layered hexagonal aluminum nitride, started as P63/mmc by AM05 → formation energy from the elements -1.41 eV per atom [measured: AlN (P63mc): formation enthalpy -76.1 kcal/mol (298 K, dissociation pressure)]
monoclinic AgCu<sub>3</sub>Ni<sub>2</sub>Sn<sub>2</sub> (Pm) by GGA-PBEsol → formation energy from the elements -0.04 eV per atom
W3Mo5N8 (Pmm2), Pmm2 order with 31% unlike pairs by r²SCAN → formation energy from the elements -0.46 eV per atom
ZrWS4 (P-6m2) by PBE+D3(BJ) → formation energy from the elements -1.14 eV per atom
hexagonal CoMn₃YB (P6/mmm, hexagonal) by GGA-PBE → formation energy from the elements -0.13 eV per atom
tetragonal ordered FeSe<sub>0.25</sub>Te<sub>0.75</sub> (P4mm) by SevenNet-l3i5 (machine-learned potential) (remark: doubtful: it includes the strain energy of another functional's geometry) → formation energy from the elements -0.13 eV per atom
monoclinic Nb<sub>3</sub>Mo<sub>4</sub> (C2/m) by SCAN (remark: doubtful: it includes the strain energy of another functional's geometry) → formation energy from the elements -0.11 eV per atom
rhombohedral Ga<sub>2</sub>Al<sub>3</sub>P<sub>4</sub>As (R3m) by GGA-PBEsol → formation energy from the elements -0.48 eV per atom
monoclinic ordered Cd<sub>0.75</sub>Hg<sub>0.25</sub>Se (Pm) by GGA-PBEsol → formation energy from the elements -0.46 eV per atom
trigonal RuZrTiN<sub>3</sub> (P3m1) by PET-OMat-S (machine-learned potential) → formation energy from the elements -1.01 eV per atom
orthorhombic RuCo<sub>2</sub>PdSi<sub>8</sub> (Pmmm) by GGA-PBEsol → formation energy from the elements -0.47 eV per atom
Nb7Fe6 (R-3m) by GGA-PBE (remark: doubtful: it includes the strain energy of another functional's geometry) → formation energy from the elements -0.07 eV per atom
rhombohedral ordered In<sub>0.2</sub>Ga<sub>0.8</sub>P (R3m) by PET-OMat-S (machine-learned potential) → formation energy from the elements -0.36 eV per atom
Sc3GaC (Pm-3m) by rev-vdW-DF2 → formation energy from the elements -0.75 eV per atom
WPtSe<sub>4</sub>, two-dimensional (2D) nanosheet by GGA-PBEsol → formation energy from the elements -0.18 eV per atom
orthorhombic Pb<sub>2</sub>RuTaO<sub>6</sub> (Pmm2) by GGA-PBEsol → formation energy from the elements -1.70 eV per atom
monoclinic Nb<sub>2</sub>VRe (P2/m) by GGA-PBEsol → formation energy from the elements -0.14 eV per atom
hexagonal WSi<sub>2</sub> (tungsten disilicide) (P6/mmm) by r²SCAN → formation energy from the elements 0.44 eV per atom [measured: WSi2 (I4/mmm): formation enthalpy -91.8 kJ/mol]
In2Al2AsSb3 (R3m) by PET-OMAD-S (machine-learned potential) → formation energy from the elements -0.11 eV per atom
B11 TiCu by r²SCAN (remark: doubtful: it includes the strain energy of another functional's geometry) → formation energy from the elements -0.14 eV per atom [measured: formation enthalpy -22.2 kJ/mol (powder, calorimetry)]
Si2CGe (Pmn21) by PBE+D3 (remark: doubtful: it includes the strain energy of another functional's geometry) → formation energy from the elements 0.18 eV per atom
hexagonal Eu<sub>3</sub>La<sub>4</sub>Pd<sub>3</sub> (P6<sub>3</sub>mc) by PBE+U → formation energy from the elements -0.46 eV per atom
cubic PtFe (Pm-3m) by r2SCAN+rVV10 (remark: not the ground state) → formation energy from the elements -0.18 eV per atom [measured: PtFe (P4/mmm): formation enthalpy -46 kJ/mol (high-temperature direct synthesis calorimetry)]
orthorhombic ScNbO<sub>4</sub> (scandium niobate) (Pmn2<sub>1</sub>) by GGA-PBEsol → formation energy from the elements -3.06 eV per atom